[SevenNet-0+D3(BJ) (machine-learned potential)] InAlSb2 (space group R3m): volume = 32.0 Å³ per atom
[PBEsol] Pb2ZrSnO6 (space group P4/mmm): volume = 13.9 Å³ per atom
[LDA] CoAuAl3 (space group P3m1), -1% [0001] uniaxial strain: volume = 14.6 Å³ per atom
[PBE+U] Cu2Se (space group Pn-3m): volume = 24.2 Å³ per atom [lab value: Cu2Se (F-43m): volume 16.60 Å³/atom (diffraction)]